Computed values

According to HSE, Rb3ClBr2 in P-3m1 has a V/N of 40.5 Å³ per atom. At the r²SCAN level, monoclinic Ge2 S1 Se3 Sn2 in Cm, monoclinic shows a V/N of 25.2 Å³ per atom. At the MACE-MPA-0 (machine-learned potential) level, orthorhombic Al4 Co2 Ta1 Ti1 in Pmm2, orthorhombic shows a V/N of 14.2 Å³ per atom. According to GGA-PBEsol, In3Al2PSb4 in R3m has a V/N of 30.4 Å³ per atom. According to SevenNet-0+D3(BJ) (machine-learned potential), tetragonal Cs1 O4 Os1 Rb1 in I4̄, tetragonal (remark: doubtful: it relaxed to a cell whose proportions differ from the given one's by over 8%) has a V/N of 29.1 Å³ per atom. At the HSE level, Al4Se4TeS in Pmm2 shows a V/N of 28.1 Å³ per atom. Measurements on O3 Si1 Sr1 (C2/c) find a volume of 14.87 Å³/atom (293 K, diffraction). According to r2SCAN+D3(BJ)-ATM, orthorhombic O3 Si1 Sr1 in Pna2₁, orthorhombic has a V/N of 17.0 Å³ per atom. At the EAM (force field) level, orthorhombic Au3 Cu2 Pd3 in Immm, orthorhombic shows a V/N of 14.9 Å³ per atom.